Computed values

Crystal, Space group, Case, experimental value, Method, Remark, Atomic volume [Å^3/atom]
Hf4CN2, "I-4m2, tetragonal", -2.25% strain applied along the [110] axis, -, PBE, -, 13.6
Ti3CN2, P-3m1, -, -, MACE-MPA-0 (machine-learned potential), -, 9.8
Cd2SO4, P2/c, -, -, SevenNet-l3i5 (machine-learned potential), doubtful: it relaxed to a cell whose proportions differ from the given one's by over 8%, 18.4
TaMoC2, "P4/mmm, tetragonal", -, -, PBEsol, -, 10.5
2H-copper indium oxide, -, -, CuInO2 (R-3m): volume = 13.60 Å³/atom (diffraction), PET-MAD-S 1.6 (machine-learned potential), -, 13.6
CoPd3GeSi3, "Pm, monoclinic", ε_biax = +1% in the (001) plane, -, PBEsol, -, 14.2
manganese orthotellurate (Mn3TeO6), "R-3, rhombohedral", -, "volume = 12.11 Å³/atom (293 K, diffraction)", PBEsol, not the ground state, 12.0
Fe2InO4, "R-3m, rhombohedral", -, -, PET-OMat-S (machine-learned potential), -, 12.5
NaBiTi2O6, P4mm, -, -, PBE, -, 13.3
TiTaAl2, Pmmm, -, -, r2SCAN+rVV10, -, 16.2
Sc5In2N7, "I4/mmm, tetragonal", -, -, PBEsol, -, 11.6
wurtzite indium(III) antimonide, -, -, InSb (F-43m): volume = 34.12 Å³/atom (diffraction), BLYP, -, 39.2